Calculated properties

Calculations on Sr2PbTi3O9 (P4/mmm) (+1% biaxial strain parallel to (001)) with HSE06 (remark: doubtful: the step to a band edge, which was taken from another method's bands, may not hold here) yield a theoretical band gap of 3.14 eV.
With optB88-vdW, we obtain for InGaN2 (P3m1) (+1.5% biaxial strain in the (11-20) plane) a theoretical band gap of 0.00 eV. In experiments on In0.5Ga0.5N (alloy, wurtzite, P63mc), the band gap is 1.75 eV (film, 295 K, optical absorption).
Calculations on GaAs (R-3m) with GGA-PBEsol (remark: doubtful: the gap is so narrow that the bands may be crossed or inverted) yield a theoretical band gap of 0.12 eV. Experimentally, GaAs (sphalerite, F-43m) has a band gap of 1.42 eV (298 K).
Calculations on B3 ZnO with PBEsol+D3(BJ) yield a theoretical band gap of 0.82 eV. Experiment gives it a band gap of 3.27 eV (zinc blende).